NaFeF3 (space group Cmcm) by PBE => highest spin moment of any atom 3.410 Bohr magnetons [expt.: NaFeF3 (Pnma): ordered moment 4.242 μB (for Fe, powder neutron diffraction)]